[PBEsol] half-Heusler TiPdGe (remark: doubtful): static dielectric constant = 26.4
[LDA] trigonal MoSi₅C₆ [P3m1]: formation energy = -0.07 eV per atom
[r2SCAN] rhombohedral NiAu₂In₄ [R-3m], in the PdAu₂In₄ lattice: mean distance to the nearest neighbour = 2.694 Å, mean distance from the Ni site to its 8 nearest neighbours = 2.695 Å
[LDA] Pd2Ge [P4/nmm]: density of states within about 0.2 eV of the Fermi level = 0.175 states/eV per atom, energy relative to the P-62m structure = 59.55 meV/atom
[PBEsol] monoclinic Zn₆S₅O [Pm]: formation energy = -0.88 eV per atom
[BLYP] orthorhombic Ta₃W₅ [Cmmm]: density of states within about 0.2 eV of the Fermi level = 0.462 states/eV per atom
[PBEsol] orthorhombic BaSrSc₄In₂Ga₂ [Amm2]: bulk modulus = 48 GPa
[PBEsol] triclinic Ba₂Se₃ [P-1]: calculated band gap = 1.22 eV
[r2SCAN] tetragonal Ag₂CdGeS₄ [I-4], (001) plane strained biaxially by +0.75%: volume = 23.1 Å³ per atom
[r2SCAN+D3(BJ)] tetragonal MgAg₂SiS₄ [I-42m]: electron effective mass = 0.26 electron masses
[r2SCAN] cubic ScAgZnAl [F-43m], (001) plane strained biaxially by +2%: mean Fermi velocity = 8.135 10⁵ m/s, energy relative to the unstrained cell = 3.098 meV/atom, mean in-plane stress, positive in tension = 1.818 GPa
[SCAN] orthorhombic PdAu₃ [Pmm2]: formation energy = -0.06 eV per atom; vs measured: PdAu3 (alloy, Fm-3m): formation enthalpy -32 kJ/mol, or -0.082 eV/atom (298 K, direct reaction calorimetry)
[HSE06] tetragonal ZrV₃Ru₄ [P4/mmm]: calculated band gap = 0.00 eV
[HSE06] rhombohedral ScFeB₂O₆ [R-3] (remark: not the ground state): lowest optical phonon at the zone centre (negative if imaginary) = 209.4 cm⁻¹
[r2SCAN+rVV10+SOC] tetragonal Si₄CGe₃ [P-4m2]: volume = 18.0 Å³ per atom
[revPBE0] GeSiC2 [P-6m2], +1.5% uniaxial strain along [1-100]: calculated smallest direct gap = 3.073 eV
[HISS] ZrTaFe2 [P4/mmm] (remark: doubtful; without LO-TO splitting): highest zone-center phonon = 207 cm⁻¹
[PBEsol] cotunnite HfO2 [Pnma], +2.4% biaxial strain in the (001) plane, other dimensions held: lowest optical phonon at the zone centre (negative if imaginary) = 75.15 cm⁻¹, mean electronic relative permittivity = 5.812, long-wavelength refractive index (mean over directions) = 2.411; vs measured: unstrained HfO2 (phase not stated): electronic permittivity 4 (from refractive index squared), refractive index 2.08 (at 600 nm, 298 K)
[rVV10] monoclinic Nb₂ZnCl₆ [C2/m]: bulk modulus = 36 GPa
[PBEsol] Na2MgSiTe4 [I-4]: formation energy = -0.56 eV per atom
[r2SCAN] tetragonal MgSnN₂ (magnesium tin nitride) [I-42d]: electron effective mass = 0.17 electron masses
[r2SCAN] monoclinic PtB (platinum monoboride) [C2/m]: volume = 11.6 Å³ per atom; vs measured: PtB (P63/mmc): volume 9.91 Å³/atom (diffraction)
[PET-OMat-S (machine-learned potential)] trigonal In₃As₂Sb [P31m]: formation energy = -0.18 eV per atom
[vdW-DF3-opt2] hexagonal InGaSe₃ [P6₃/mmc]: bulk modulus = 58 GPa
[HSE06] trigonal SnHf₃CGe₃ [P3m1] (remark: without LO-TO splitting): highest zone-center phonon = 664 cm⁻¹
[HSE06] tetragonal RbCl₂F [P4/mmm], -0.5% uniaxial strain parallel to [100] (remark: without LO-TO splitting): highest zone-center phonon = 497 cm⁻¹
[PBEsol] monoclinic Ag₂Au₂SnPbO₄ [C2]: volume = 16.7 Å³ per atom
[rSCAN] orthorhombic Cs₂AuAs [Cmcm]: volume = 37.1 Å³ per atom
[PBEsol] ScBiS3 [R3c], +0.8% uniaxial strain along [1-100]: lowest optical phonon at the zone centre (negative if imaginary) = 55.74 cm⁻¹
[MACE-MPA-0+D3(BJ) (machine-learned potential)] monoclinic C₂BiO₃ [C2/m], (100) plane strained biaxially by -1.6%: energy relative to the unstrained cell = 3.173 meV/atom, mean in-plane stress, positive in tension = -2.284 GPa
[GFN1-xTB (tight binding)] wurtzite BeTe [P63mc], -1.2% biaxial strain in the (0001) plane: volume = 21.0 Å³ per atom
[r2SCAN] monoclinic K₂CdThTe₂S₂ [P2/m]: mean distance from Te to its 3 nearest neighbours = 3.006 Å, mean distance from S to its 3 nearest neighbours = 2.978 Å